{"formula": "Cd2Zn3S3Se2", "sg": "R3m, #160", "case": "+3% [0001] uniaxial strain, lateral dimensions fixed", "xc": "MACE-MPA-0+D3(BJ) (machine-learned potential)", "strain energy [meV/atom]": 7.320, "uniaxial stress (tension positive) [GPa]": 3.337}
{"formula": "KTiO3", "sg": "P4mm, #99", "xc": "GGA-PBEsol", "average volume per atom [Å³/atom]": 14.7}
{"formula": "Ga4Al3As7", "sg": "R3m, #160", "xc": "rSCAN", "electron effective mass [m_e]": 0.08}
{"formula": "NiAs-type SnCu", "case": "-4.5% [0001] uniaxial strain, lateral dimensions fixed", "xc": "GGA-PBEsol", "electronic DOS in a window of about ±0.2 eV centered on the Fermi energy [states/eV per atom]": 0.303, "mean magnitude of the group velocity on the Fermi surface [10⁵ m/s]": 11.91, "uniaxial stress (tension positive) [GPa]": -9.661}
{"formula": "Ag2NiGeO4", "sg": "Pmm2, #25", "xc": "PBE+U", "electronic DOS in a window of about ±0.2 eV centered on the Fermi energy [states/eV per atom]": 0.244, "spin polarisation of the electronic states near the Fermi level [%]": 39.83, "highest spin magnetic moment among all atomic sites [μB]": 1.531}
{"formula": "Mn5FeGe2", "sg": "Amm2", "case": "+1.5% shear strain between [100] and [010]", "xc": "PET-OMat-S (machine-learned potential)", "strain energy [meV/atom]": 0.238, "shear stress σ_s [GPa]": 0.436}
{"formula": "CaCdBe6S8", "sg": "P-42m", "xc": "GGA-PBE", "electron effective mass [m_e]": 0.58}
{"formula": "ordered Mg0.5Cd0.5Se", "sg": "R3m, #160", "xc": "GGA-PBE", "mass per unit volume [g/cc]": 4.338, "mean distance to the closest neighbouring atom [Å]": 2.617, "unit cell dimension a [Å]": 4.310, "lattice parameter c [Å]": 21.04, "Cd-site bond length averaged over the 4 nearest neighbours [Å]": 2.666}
{"formula": "GaP", "case": "at the lattice parameters of GaAs", "xc": "optB88-vdW", "incompressibility [GPa]": 37, "experimental value": "unstrained GaP (F-43m): bulk modulus 89.3 GPa"}
{"formula": "ordered Ga0.125Al0.875N", "sg": "P3m1, #156", "case": "1.5 GPa", "xc": "GLLB-SC", "orientationally averaged effective hole mass (harmonic average) [m_e]": 0.900}
{"formula": "diamond (C)", "case": "(111) in-plane biaxial strain of -0.75%", "xc": "non-SCC DFTB (tight binding)", "theoretical band-gap energy [eV]": 7.69, "experimental value": "unstrained C (diamond, Fd-3m): band gap 5.4 eV (300 K)"}
{"formula": "MnCoPt3Ni3", "sg": "P-4m2, #115", "xc": "GGA-PBEsol", "average volume per atom [Å³/atom]": 12.6}
{"formula": "Zn8Se2Te3S3", "sg": "Pm, #6", "xc": "r2SCAN meta-GGA", "remark": "doubtful: it includes the strain energy of another functional's geometry", "ΔH_f [eV per atom]": -0.74}
{"formula": "SrHfBi2Sb4", "sg": "P4/mmm, #123", "case": "(001) in-plane biaxial strain of +3%", "xc": "GGA-PBE", "remark": "doubtful", "density of states at the Fermi level [states/eV per atom]": 0.542}
{"formula": "Cs3Cl2Br", "sg": "Immm, #71", "xc": "r2SCAN meta-GGA", "electron effective mass [m_e]": 0.39}
{"formula": "SnPtS2Te2", "sg": "P2/m, #10", "case": "(001) in-plane biaxial strain of +1.5%", "xc": "GGA-PBEsol", "out-of-plane strain normal to (001) [%]": -1.004}
{"formula": "Ho2Co4Cu2P5", "sg": "I4/mmm, #139", "xc": "GGA-PBE", "ΔH_f [eV per atom]": -0.78}
{"formula": "Bi3SbTe6", "sg": "Cm, #8", "case": "(100) in-plane biaxial strain of +2%", "xc": "PBE+D3(BJ)", "average volume per atom [Å³/atom]": 33.7}
{"formula": "TaTi2PdSi4", "sg": "Pmmm, #47", "case": "10 GPa", "xc": "GGA-PBEsol", "unit cell dimension a [Å]": 3.629, "cell length b [Å]": 4.186, "lattice parameter c [Å]": 7.164, "mass per unit volume [g/cc]": 7.559, "mean distance to the closest neighbouring atom [Å]": 2.531, "distance from silicon to the closest atom in its first coordination shell [Å]": 2.511}
{"formula": "ZrTi2N3", "sg": "P-3m1, #164", "case": "-0.75% [0001] uniaxial strain", "xc": "LAK", "electronic DOS in a window of about ±0.2 eV centered on the Fermi energy [states/eV per atom]": 0.357}
{"formula": "In2O3", "sg": "C2/m, #12", "xc": "GGA-PBEsol", "mass per unit volume [g/cc]": 6.971, "mean distance to the closest neighbouring atom [Å]": 2.090, "unit cell dimension a [Å]": 12.13, "cell length b [Å]": 3.314, "lattice parameter c [Å]": 6.862, "β (conventional cell) [deg]": 106.4, "experimental value": "In2O3 (bcc, Ia-3): density 7.18 g/cm³"}
{"formula": "Fe6SnPb2Si3", "sg": "P3m1, #156", "case": "at the lattice parameters of Fe6SnGe2Si3", "xc": "r²SCAN+rVV10", "electronic DOS in a window of about ±0.4 eV centered on the Fermi energy [states/eV per atom]": 0.623, "spin polarisation of the electronic states near the Fermi level [%]": -22.76, "highest spin magnetic moment among all atomic sites [μB]": 1.868}
{"formula": "ordered W0.5Mo0.5Al5", "sg": "P312, #149", "xc": "PBE+rVV10L", "remark": "doubtful: it includes the strain energy of another functional's geometry", "ΔH_f [eV per atom]": -0.20}
{"formula": "HfTaCN", "sg": "R3m, #160", "xc": "SCAN", "remark": "doubtful: it includes the strain energy of another functional's geometry", "ΔH_f [eV per atom]": -1.24}
{"formula": "Pb2HfTiO6", "sg": "P2_1/c, #14", "xc": "GGA-PBEsol", "remark": "doubtful", "electron effective mass [m_e]": 0.72}
{"formula": "VO2", "sg": "P2_1/c, #14", "xc": "GGA-PBEsol", "electronic DOS in a window of about ±0.4 eV centered on the Fermi energy [states/eV per atom]": 0.434, "spin polarisation of the electronic states near the Fermi level [%]": 90.37, "highest spin magnetic moment among all atomic sites [μB]": 1.039}
{"formula": "HYO2", "sg": "Pmn21", "xc": "GLLB-SC", "theoretical smallest valence-to-conduction band gap at the same k-point [eV]": 8.646}
{"formula": "ScGe2SbSe5", "sg": "P3m1, #156", "xc": "DFT-LDA", "orientationally averaged effective hole mass (harmonic average) [m_e]": 0.619}
{"formula": "ordered TaAs0.5P0.5", "sg": "Imm2, #44", "case": "(001) in-plane biaxial strain of -3%", "xc": "MACE-MPA-0 (machine-learned potential)", "strain energy [meV/atom]": 37.49, "mean in-plane normal stress in the tension-positive convention [GPa]": -12.21}
{"formula": "La2GaAlO6", "sg": "P4/mmm, #123", "xc": "PET-OMat-S (machine-learned potential)", "average volume per atom [Å³/atom]": 11.5}
{"formula": "w-BN", "sg": "P63mc", "case": "+3% uniaxial strain along [11-20], other dimensions held", "xc": "HSE06@PBE", "theoretical smallest valence-to-conduction band gap at the same k-point [eV]": 9.554, "experimental value": "BN (hexagonal (layered), P63/mmc): smallest direct gap 6.42 eV (film, 300 K, photocurrent excitation spectroscopy)"}
{"formula": "MgHfHg6", "sg": "P-6m2, #187", "xc": "GGA-PBE", "average volume per atom [Å³/atom]": 22.2}